La3Y2C (P63/mmc, #194) / r²SCAN / calculated E_gap 0.00 eV
Zr2N2ICl (R-3m, #166) / HSE06 with spin-orbit coupling / calculated E_gap 1.11 eV
Na2Ca(O2)2 (C2/m, #12) / HSE06 / calculated E_gap 4.43 eV
ThRhBi (P63mc) / HSE06 / calculated E_gap 0.09 eV
cubic SrSnO3 (Pm-3m) / HSE06 / calculated E_gap 3.21 eV [experimental value: SrSnO3 (Pnma): optical gap = 4.1 eV (roughly, an indirect gap, at an unstated temperature)]
Li2ZrTeO6 (R3, #146) / HSE06 / calculated E_gap 4.90 eV [experimental value: band gap = 4.08 eV]
Cs2BaF4 (Cmmm, #65) / HSE06 / calculated E_gap 7.17 eV
KBeAs (C2/m, #12) / HSE06 / calculated E_gap 2.13 eV
Zr3Al (Pm-3m) / r²SCAN / calculated E_gap 0.00 eV [experimental value: band gap = 0 eV (a metal, no gap)]
Zn4Be3Si3O12S (P-43n) / HSE06 / calculated E_gap 5.84 eV
Cs2TlAsTe (C2/m, #12) / HSE06 / calculated E_gap 1.51 eV
ZrTiSb (P4/nmm) / r²SCAN+rVV10 / calculated E_gap 0.00 eV
stannite Cu2BeSnS4 / HSE06 / calculated E_gap 1.16 eV
AlSn2TaO6 (R3, #146) / an optimally tuned hybrid with spin-orbit coupling / calculated E_gap 4.61 eV
BaO4H2 (Pccn, #56) / HSE06 / calculated E_gap 5.46 eV
silver metavanadate (R3c, #161) / HSE06 / calculated E_gap 2.81 eV